At the DFT (r2SCAN) level, Ti2MnFeCo4 [P4/mmm] (no spin) shows a volume of 11.2 Å³ per atom.
At the DFT (r2SCAN) level, Mo3Ru [Pm-3n] shows a volume of 15.2 Å³ per atom.
According to r2SCAN+U, MnVF7 [C2/m] has a volume of 14.1 Å³ per atom.
According to r2SCAN+U, CsMnBr4 [R-3] has a volume of 35.4 Å³ per atom.
At the DFT (r2SCAN) level, AgRe2O8 [P-1] shows a volume of 17.6 Å³ per atom.
At the DFT (r2SCAN) level, Al2GeO5 [C2/c] shows a volume of 9.0 Å³ per atom.
At the r2SCAN+U+rVV10 level, Ca4CoO5 [R-3m] shows a volume of 12.7 Å³ per atom.
According to r2SCAN+U+rVV10, α-Sr2CrO4 [I4/mmm] has a volume of 12.9 Å³ per atom. Experiment gives Sr2CrO4 (Pna21) a volume of 14.80 Å³/atom (diffraction).
At the DFT (r2SCAN) level, SrSO4 [I4_1/a] shows a volume of 12.8 Å³ per atom. In the lab, SrSO4 (Pnma) shows a volume of 12.79 Å³/atom (diffraction).
At the DFT (r2SCAN) level, V4IrPtB4 [Pmmm] shows a volume of 10.2 Å³ per atom.
According to DFT (r2SCAN), Ba2MnFeO5 [Pma2] has a volume of 14.2 Å³ per atom.
According to DFT (PBE), Ge2SiO6 [I-42d] has a volume of 16.2 Å³ per atom.
At the DFT (r2SCAN) level, LiMgBN2 [I-4m2] shows a volume of 12.6 Å³ per atom.
At the DFT (r2SCAN) level, BaCaNH [P4/nmm] shows a volume of 20.4 Å³ per atom.
At the r2SCAN+U level, high-pressure δ-V2O5 shows a volume of 10.2 Å³ per atom. When V2O5 (Pmmn) is measured, the volume is 12.91 Å³/atom (diffraction).
According to HSE06+D3, RuO(SeO3) [C2/m] has a volume of 11.8 Å³ per atom.
According to r2SCAN+U, Rb2VCl4 [I4/mmm] has a volume of 28.9 Å³ per atom.
According to r2SCAN+rVV10, TiTa2Tc [F-43m] has a volume of 16.3 Å³ per atom.
According to r2SCAN+rVV10, Li5AuI6 [P3m1] has a volume of 31.5 Å³ per atom.
At the DFT (r2SCAN) level, W2Be2C3 [P-6m2] shows a volume of 8.7 Å³ per atom.
According to DFT (PBE), orthorhombic NaMnO2 has a volume of 11.2 Å³ per atom. Experimentally, it has a volume of 10.84 Å³/atom (diffraction).
According to r2SCAN+rVV10, ThCl2F2 [C2/m] has a volume of 20.3 Å³ per atom.
At the DFT (r2SCAN) level, Ba2ZnReO6 [Fm-3m] shows a volume of 13.3 Å³ per atom.
According to DFT (r2SCAN), MnFeGe [P4/nmm] has a volume of 13.6 Å³ per atom.